In3 Pt2 [P-3m1] by r²SCAN => intrinsic resistivity at 300 K 9.2 μΩ cm
Ni1 Ru1 [P4/mmm] by PW91 => electronic DOS in a window of about ±0.2 eV centered on the Fermi energy 1.345 states/eV per atom, Drude plasma energy ħω_p averaged over directions 7.556 eV, ωp (basal plane) 7.733 eV, c-axis Drude plasma frequency 7.187 eV, mean ρ0 × λ over crystal directions 4.364 10⁻¹⁶ Ω m², ρλ perpendicular to the c-axis 4.325 10⁻¹⁶ Ω m²
Au1 Br3 Cs1 [I4/mmm], constrained to the CsAuI3 lattice by revPBE+D3(BJ) => conduction-band effective mass 0.47 mₑ
HgCd2S3 [P3m1] by WC => hole effective mass mh* harmonically averaged over directions 0.126 mₑ
CsCl-type LaHg by PET-OMAD-S (machine-learned potential) => mean atomic volume 28.2 Å3/atom [observed: volume = 28.85 Å³/atom (diffraction)]
B1 Ga1 P2 [R3m] by PET-OMAD-S (machine-learned potential) => G_VRH 64.82 GPa, E_Hill 162.2 GPa, stiffness matrix element C11 190.5 GPa, stiffness matrix element C12 60.87 GPa, stiffness matrix element C13 56.84 GPa, stiffness matrix element C33 253.2 GPa
Ag4 Sc1 [I4/m] by vdW-DF-C09 => mean atomic volume 17.3 Å3/atom [observed: volume = 17.58 Å³/atom (diffraction)]
B2 P1 Sb1 [P-4m2], under an applied pressure of 8 GPa by rSCAN => hole effective mass mh* harmonically averaged over directions 0.230 mₑ
Mo2 Nb1 [I4/mmm] by PET-MAD-S 1.6 (machine-learned potential) => lowest zone-center optical phonon frequency (negative if imaginary) 161.3 1/cm
wurtzite MgSe [P63mc] by PET-MAD-S 1.6 (machine-learned potential) => lattice thermal conductivity at 300 K, averaged over x, y and z 23.18 W/(m·K), in-plane (⊥ c) lattice thermal conductivity at 300 K 21.80 W/(m·K), c-axis component of the lattice thermal conductivity tensor at 300 K 25.93 W/(m·K), κl,avg (300 K, no isotope scattering) 25.53 W/(m·K)
Al2 As3 In1 [I-4m2] by PBE+D3(BJ) => calculated band gap 1.06 eV
ordered K2Se0.25S0.75 [Pm-3m] by GGA-PBEsol => double refraction (ne − no) 0.000
CsCl-type LaIn [Pm-3m] by GGA-PBEsol => bulk modulus K 54 GPa
Ag3 Rh1 [Pm-3m] by PET-OMAD-S (machine-learned potential) => transverse wave speed cT in a polycrystalline solid 1.775 km/s, elastic Debye temperature θD 238.0 K
MgAu [P4/nmm] by r²SCAN => mean atomic volume 18.4 Å3/atom [observed: MgAu (Pm-3m): volume = 17.48 Å³/atom (diffraction)]
Li3As (lithium arsenide) [P63/mmc] by PET-OMat-S (machine-learned potential) => mean atomic volume 16.1 Å3/atom [observed: volume = 16.27 Å³/atom (diffraction)]
Ag1 Ti2 [I4/mmm], +3% (001) biaxial strain, out-of-plane dimension fixed by EAM (force field) => energy relative to the unstrained structure 19.43 meV/atom, direction-averaged in-plane stress σip (positive for tension) 5.433 GPa
ordered Ga0.5Al0.5P [P-4m2], (110)-plane biaxial strain: +1.2% by DFT-LDA => mean atomic volume 20.1 Å3/atom
AgAl3 [Pm-3m] by GGA-PBEsol => stiffness matrix element C44 14.42 GPa, Poisson's ratio νH in the Hill approximation 0.382, longitudinal sound velocity vl (polycrystalline) 5.069 km/s, transverse wave speed cT in a polycrystalline solid 2.213 km/s, elastic Debye temperature θD 292.8 K
cubic barium fluoride, -3% (111) biaxial strain, out-of-plane dimension fixed by B3LYP => calculated band gap 9.34 eV [observed: unstrained BaF2 (Fm-3m): band gap = 10.5 eV]
K1 S2 Y1 [R-3m] by GGA-PBEsol => mean atomic volume 25.1 Å3/atom [observed: volume = 25.54 Å³/atom (293 K, diffraction)]
rock-salt barium sulfide [Fm-3m], (001)-plane biaxial strain: -1% by GGA-PBEsol => hole effective mass mh* harmonically averaged over directions 0.522 mₑ, G_VRH 27.19 GPa, E_Hill 69.08 GPa, energy relative to the unstrained structure 2.782 meV/atom, direction-averaged in-plane stress σip (positive for tension) -1.259 GPa
AlB2-type YB2 [P6/mmm], at 6 GPa by GGA-PBEsol => phonon-limited in-plane resistivity ρab at 300 K 11.23 μΩ cm, ρc (phonon-limited, 300 K) 14.15 μΩ cm, EPC constant λ 0.375, electronic mean free path at T = 300 K 10.64 nm [observed: YB2 (AlB2 type, P6/mmm) at ambient pressure: resistivity = 39 μΩ cm (single crystal, in the basal plane); YB2 (P6/mmm) at ambient pressure: resistivity = 39 μΩ cm (298 K)]
AuIn2 [Fm-3m] by GGA-PBEsol => intrinsic resistivity at 300 K 7.8 μΩ cm [observed: resistivity = 8 μΩ cm (295 K, quoted from Jan et al.)]